Computed values

Within SevenNet-l3i5 (machine-learned potential), Ag3ZnPt4La2 in C222 ((100) biaxial strain, ε_∥ = +2%, ε_⊥ = 0) is found to have a lowest optical phonon at the zone centre (negative if imaginary) of 30.33 cm⁻¹. Within HSE06, Zn4MgSe2Te3 in I-4m2 (under uniaxial strain of +1.2% in the [001] direction) is found to have a mean transverse strain of -0.424 %. BN (boron nitride) in F-43m was studied in HSE06, where its computed smallest direct gap equals 10.60 eV. In experiments on BN (hexagonal (layered), P63/mmc), the smallest direct gap is 6.42 eV (film, 300 K, photocurrent excitation spectroscopy). Mg6SiO8 in Fm-3m was studied in r²SCAN, where its energy of formation equals -2.98 eV per atom. InZnAgZr in P4mm was studied in r²SCAN, where its energy of formation equals -0.22 eV per atom. Within PBEsol, AgAsSnS4 in Imma (remark: doubtful) is found to have a static permittivity of 33.6. Within PBEsol, InZrSc in I4mm is found to have a volume of 22.1 Å³ per atom. Sn4Si3C in P3m1 (ε_biax = +0.75% in the (0001) plane) was studied in r²SCAN, where its density of states within about 0.2 eV of the Fermi level equals 0.083 states/eV per atom, its energy relative to the unstrained cell equals 1.341 meV/atom and its mean in-plane stress, positive in tension equals 1.155 GPa.